Within HSE06+BSE, O7 S1 Si4 (space group #146) is found to have a refractive index n at 589 nm with electron-hole interaction of 2.183.

Within PBEsol, Ba2HFBr2 (space group P-4m2) (remark: without LO-TO splitting) is found to have an ω_max(Γ) of 804 cm⁻¹.

Within PBEsol, Pt1 Rh4 (space group #166) is found to have a N(E) within ~0.2 eV of EF of 1.371 states/eV per atom.

Within EAM (force field), Co2 Ti1 Zr1 (space group #131) is found to have a bulk modulus of 132 GPa.

Cr1 P4 V3 (space group #6) (+1% biaxial strain in the (001) plane) was studied in PBEsol, where its volume per atom equals 13 A^3/atom.

Within WC, La3 Mg1 N1 (space group #47) is found to have a N(E) within ~0.2 eV of EF of 1.106 states/eV per atom.

Co1 Sn1 (space group #221) was studied in PBEsol, where its Debye temperature (elastic) equals 181.4 K.

C20H28I2O4 (space group P21/c) was studied in r2SCAN+D3(BJ), where its volume per atom equals 10 A^3/atom.

Within HSE06, hcp Fe (space group #194) (+3.6% shear strain between [11-20] and [1-100]) is found to have a N(E) within ~0.2 eV of EF of 0.823 states/eV per atom, a Fermi-surface average of vF of 5.131 10⁵ m/s, a strain energy of 9.705 meV per atom and a shearing stress (τ) of 8.413 GPa.

L12 TiPd3 (space group #221) (-3% biaxial strain in the (111) plane) was studied in MACE-MPA-0 (machine-learned potential), where its strain energy equals 37.35 meV per atom and its average in-plane stress (tensile positive) equals -14.18 GPa.

Ba1 Fe1 O6 Rh1 (space group #149) (at 1.5 GPa) was studied in PBEsol (remark: doubtful), where its shear sound speed (polycrystalline) equals 2.686 km s⁻¹ and its Debye temperature (elastic) equals 376.8 K.

Within PET-OMat-S (machine-learned potential), Ag1 Al3 Bi2 Se2 (space group #115) (remark: without LO-TO splitting) is found to have an ω_max(Γ) of 315 cm⁻¹.

Within WC, a 2D sheet of Nb1 Te4 W1 (+2% uniaxial strain in its plane, at right angles to a shortest lattice vector, other dimensions held) is found to have a N(E) within ~0.2 eV of EF of 0.681 states/eV per atom.

Ba2AlBiO6 (space group Fm-3m) was studied in PBEsol, where its bulk modulus equals 140 GPa.

Au1 Cu1 Y2 (space group #26) (on the lattice of La2AuCu) was studied in HSE06, where its calculated electronic band gap equals 0.0 eV.

Measurements on unstrained SiC (phase not stated) find a hole mass of 1 m_e. 8H-SiC (-0.8% biaxial strain in the (11-20) plane) was studied in mBJ, where its harmonic mean of the directional hole effective masses equals 0.609 m0.

Within SevenNet-0 (machine-learned potential), Ir4 Mg1 Ti3 (space group #166) is found to have a frequency of the lowest Γ-point optical mode (negative values denote imaginary frequencies) of 50.32 cm⁻¹.

Within PBEsol, Ac2 F2 Se1 Te1 (space group #164) is found to have an effective mass of electrons of 0.30 m0.

Within r²SCAN, Cu3 N1 (space group #221) is found to have a polycrystalline Poisson's ratio ν (Hill average) of 0.356, a polycrystalline longitudinal elastic wave velocity vl of 5.427 km s⁻¹, a shear sound speed (polycrystalline) of 2.564 km s⁻¹ and a Debye temperature (elastic) of 360.0 K.

Within r²SCAN, Al4 Co3 Ni1 (space group #229) is found to have a calculated electronic band gap of 0.0 eV.

Ge1 Hg6 La2 Si1 (space group #38) (on the lattice of La2Zn6SiGe) was studied in HISS, where its N(E) within ~0.2 eV of EF equals 0.160 states/eV per atom.

Bi6In2N (space group Fm-3m) was studied in r²SCAN, where its frequency of the lowest Γ-point optical mode (negative values denote imaginary frequencies) equals -182.7 cm⁻¹.

Fr4CuBr3 (space group Cmmm) was studied in PBEsol, where its optical constant k at λ = 193 nm equals 0.573.

Cd1 Mn1 Nb1 O6 Zn1 (space group #1) (spins ferromagnetic) was studied in BLYP+U, where its magnetic moment per atom equals 0.4 μ_B/atom.

As measured, C10H12N2O8S2 (P-1) has a volume of 10.53 Å³/atom (diffraction). C10H12N2O8S2 (space group #2) was studied in r2SCAN+D3(BJ), where its volume per atom equals 10 A^3/atom.

Within rSCAN, PdNiIn2Bi (space group P3m1) (+2.25% biaxial strain in the (10-10) plane) is found to have a calculated electronic band gap of 0.0 eV.

Bi1 Mg2 O6 Y1 (space group #146) was studied in r²SCAN, where its calculated minimum direct band gap equals 2.460 eV.

In the lab, BaTiO3 (Pm-3m) shows a Young's modulus of 120 GPa (cubic, ceramic, above Tc), a C11 of 214 GPa (cubic), a C12 of 140 GPa (cubic) and a C44 of 108 GPa (cubic, single crystal, paraelectric phase). In the lab, BaTiO3 (P4mm) shows a shear modulus of 38 GPa (ceramic, 298 K, about 99% dense, ultrasonic) and a Poisson's ratio of 0.3 (ceramic, poled, 5.55 g/cm3). cubic BaTiO3 (space group #221) was studied in PET-MAD-S 1.6 (machine-learned potential), where its arithmetic mean of the Voigt and Reuss shear moduli equals 114.5 GPa, its VRH-averaged elastic modulus E equals 280.3 GPa, its elastic stiffness coefficient c11 equals 302.1 GPa, its elastic stiffness coefficient c12 equals 103.0 GPa, its elastic stiffness coefficient c44 equals 125.7 GPa and its polycrystalline Poisson's ratio ν (Hill average) equals 0.224.

Cl4 Cs2 I2 Sn1 (space group #139) was studied in OFR2, where its calculated electronic band gap equals 1.4 eV.

Within PBEsol+D3(BJ), CaAuAs (space group P-6m2) (-1.2% uniaxial strain along [1-100]) is found to have a N(E) within ~0.2 eV of EF of 0.309 states/eV per atom, a Fermi-surface average of vF of 4.771 10⁵ m/s, a strain energy of 1.106 meV per atom and a longitudinal stress in uniaxial tension (+) or compression (−) of -1.405 GPa.

Within PBEsol+D3, BS (space group P-3m1) is found to have a volume per atom of 13 A^3/atom.

Hg1 Pb1 S2 (space group #12) was studied in WC, where its ΔEf equals -0.5 eV atom⁻¹.